When PdNiNb2Ta2 (space group P4mm, No. 99) is calculated with PBEsol, the volume is 15.9 Å3/atom. We ran LDA on ZnPb2O2Br2 (space group C2/m, No. 12) and found that its volume is 20.1 Å3/atom. We ran r2SCAN on CrNb2Ti (space group P4/mmm, No. 123) and found that its volume is 16.1 Å3/atom. When TaTe4 (P4cc) is measured, the volume is 28.89 Å³/atom (diffraction). We ran r2SCAN on TaTe4 (space group P4/mcc, No. 124) and found that its volume is 30.3 Å3/atom.